Na3As-type trisodium antimonide | DFT (r2SCAN) | mean atomic volume 29 Å^3/atom; vs lab value: volume = 29.48 Å³/atom (diffraction)